Simulation summary

Calculations on Cs2NaSbCl6 double perovskite [Fm-3m] with r2SCAN yield a mass density of 3.326 g/cm^3, a mean nearest-neighbour distance of 2.885 angstrom, a length of lattice vector a of 10.76 angstrom and an average of the 6 shortest interatomic distances from the Na site of 2.734 angstrom. Experiment gives it a = 10.778 Å (X-ray powder diffraction).